C15b ZrNi5
functional: LDA
formation energy from the elements: -0.35 eV/atom
expt.: formation enthalpy = -209.9 kJ/mol (powder, calorimetry)